Calculated properties

[DFT (r2SCAN)] fluorite-type CoSi2 (space group Fm-3m), +2% biaxial strain parallel to (110): atomic volume = 12.8 Å³/atom; vs lab value: unstrained CoSi2 (Fm-3m): volume 12.87 Å³/atom (diffraction)
[DFT (PBEsol)] Ag4 Ge1 S8 Sn1 Zn2 (space group P1): atomic volume = 21.6 Å³/atom
[DFT (PBEsol)] Mg2Ir2P (space group P4/mbm): atomic volume = 15.9 Å³/atom
[DFT (PBEsol)] Ba1 Hf1 La1 O6 Sc1 (space group R3): atomic volume = 14.9 Å³/atom
[SevenNet-l3i5+D3(BJ) (machine-learned potential)] double perovskite Cs2AgTlCl6: atomic volume = 30.0 Å³/atom
[DFT (r2SCAN)] Be4 Mg1 S1 Se4 (space group I-4m2): atomic volume = 18.2 Å³/atom
[PET-OMat-S (machine-learned potential)] γ-Si3N4: atomic volume = 8.4 Å³/atom; vs lab value: Si3N4 (P63/m): volume 10.39 Å³/atom (200 K, diffraction)
[r²SCAN+SOC] Br6 Ir1 Li1 Rb2 (space group P-3m1), +1.2% biaxial strain parallel to (11-20): atomic volume = 31.2 Å³/atom